Simulation summary

HSE06@PBE run on LiAlO2 (space group P41212), (001) surface, 7.9 Å film finished: computed smallest direct gap = 5.418 eV
PBE0@PBE run on ordered In₀.₅Ga₀.₅P (space group Pmn2₁), (110) slab, 7.1 Å film finished: computed smallest direct gap = 2.235 eV; vs expt.: bulk In0.5Ga0.5P (alloy, F-43m): band gap 1.9 eV (295 K)
HSE06 hybrid DFT run on ordered MgS₀.₅Se₀.₅ (space group P3m1), (112̄0) slab, 10.3 Å film finished: computed smallest direct gap = 3.898 eV
rSCAN run on tiemannite (HgSe), (110) slab, 8.7 Å film finished: computed smallest direct gap = 0.870 eV; vs expt.: bulk HgSe (F-43m): band gap 0.0 eV (zero-gap material)
DFT (PBE) run on rhombohedral BN, nanosheet, 1 layer finished: computed smallest direct gap = 4.673 eV; vs expt.: BN (hexagonal (h-BN), P63/mmc): smallest direct gap 6.4 eV (film, 300 K, photocurrent spectroscopy)
DFT-LDA run on PbSnO₂ (space group P4mm) finished: computed smallest direct gap = 1.829 eV
PBEsol+D3(BJ) run on In₂AlPAs₂ (space group Cm), (010) slab, 6.3 Å film finished: computed smallest direct gap = 0.900 eV
DFT-LDA run on ScCu₂GaO₄ (space group P3̄m1), (112̄0) slab, 7.7 Å film finished: computed smallest direct gap = 0.975 eV
HSE06 hybrid DFT run on Li₃PSe₄ (space group I4̄2m), (100) slab, 8.9 Å film finished: computed smallest direct gap = 2.152 eV
PBEsol+D3(BJ) run on ordered Cd₀.₅Zn₀.₅S (space group P3m1), (112̄0) slab, 7.9 Å film finished: computed smallest direct gap = 2.406 eV
PBEsol+D3(BJ) run on BiSb₃Te₆ (space group Pm), nanosheet, 2 layers finished: computed smallest direct gap = 0.424 eV; vs expt.: bulk BiSb3Te6 (alloy, R-3m): band gap 0.17 eV (FTIR absorption edge)
HSE06@PBE run on In₂GaP₂As (space group Imm2), (100) slab, 6.2 Å film finished: computed smallest direct gap = 1.629 eV